Simulation summary

crystal & space group & system & functional & average volume per atom [A^3/atom] & observed \\
\hline
Mo$_2$AsP & Imm2, orthorhombic & - & GGA-PBEsol & 15.0 & - \\
In$_2$Al$_2$ZnCdO$_8$ & Cm, monoclinic & - & GGA-PBEsol & 11.7 & - \\
Cu$_2$LiCsBr$_4$ & I222, orthorhombic & uniaxial [100] strain of +1% & GGA-PBEsol & 31.0 & - \\
PdTa & P4/nmm, tetragonal & - & vdW-DF3-opt1 & 16.2 & - \\
Sc3Hf2ZrNi6 & C2/m & - & GGA-PBEsol & 15.4 & - \\
Hf$_3$MgO$_4$ & Pm$\bar{3}$m, cubic & - & WC & 11.4 & - \\
GaBrI$_2$ & C2/m, monoclinic & - & r2SCAN+D3(BJ) & 40.7 & - \\
YLa$_2$Cl$_3$ & C2/m, monoclinic & - & HSE06+D3(BJ) & 28.7 & - \\
NiRu$_5$ & P$\bar{6}$m2, hexagonal & uniaxial [1$\bar{1}$00] strain of +1.2% & r2SCAN+rVV10 & 13.1 & - \\
TiZr$_2$Se$_6$ & C2/m, monoclinic & - & rev-vdW-DF2 & 24.5 & - \\
Bi$_2$O$_2$S (bismuth oxysulphide) & P$\bar{3}$m1, trigonal & +1% (0001) biaxial strain & PET-OMat-S (machine-learned potential) & 19.0 & - \\
AuYTe2 & R3m & - & vdW-DF2 & 38.6 & - \\
AuCaF$_5$ & P$\bar{1}$, triclinic & +0.5% (001) biaxial strain & r²SCAN & 17.1 & - \\
RhRu & Pmmn, orthorhombic & - & GGA-PBEsol & 13.4 & - \\
Pd$_3$Mo & I4/mmm, tetragonal & - & SCAN+rVV10 & 14.6 & - \\
V2AlC MAX phase & P63/mmc & +3% uniaxial strain along [1-100] & PET-MAD-S 1.6 (machine-learned potential) & 12.1 & - \\
Nb4CuGaC2 & P-6m2 & - & r²SCAN & 14.2 & - \\
Sc$_2$Hg$_2$Cu$_2$TeS$_5$ & P1, triclinic & - & r²SCAN & 23.9 & - \\
Cd2N2Se3S3 & P1 & - & rVV10 & 20.5 & - \\
In2AlGaSe6 & P1 & at 4 GPa & r²SCAN & 24.9 & - \\
Zn$_2$Mg$_2$S$_3$Te & Amm2, orthorhombic & at p = 2 GPa & GGA-PBEsol & 22.3 & - \\
cubic indium mononitride & - & uniaxial [110] strain of +2% & PET-MAD-S 1.6 (machine-learned potential) & 15.7 & unstrained InN (P63mc): volume = 15.39 Å³/atom (diffraction) \\
La4LuSc3O12 & P-1 & - & HSE & 13.6 & - \\
Pb$_3$AlHf$_8$ & P422, tetragonal & - & r²SCAN & 22.5 & - \\
CuGaOS & R$\bar{3}$m, rhombohedral & - & MACE-MPA-0 (machine-learned potential) & 13.0 & - \\
B1 lead monosulfide & - & - & GGA-PBEsol & 25.7 & volume = 25.91 Å³/atom (150 K, diffraction) \\
Au (gold) & R$\bar{3}$m, rhombohedral & - & vdW-DF-C09 & 17.1 & Au (Fm-3m): volume = 16.96 Å³/atom (diffraction) \\
Si$_5$Ge & P3m1, trigonal & - & HSE & 20.5 & - \\
AgCs$_3$Te & P6$_3$/m, hexagonal & - & r²SCAN & 49.2 & - \\
B2NP & P-4m2 & +3% biaxial strain in the (110) plane & mBEEF & 8.9 & - \\
Zn$_3$MgGe$_2$O$_8$ & R$\bar{3}$m, rhombohedral & - & HSE & 10.3 & - \\
Cu$_8$Ru & I4/mmm, tetragonal & - & HSE & 12.2 & - \\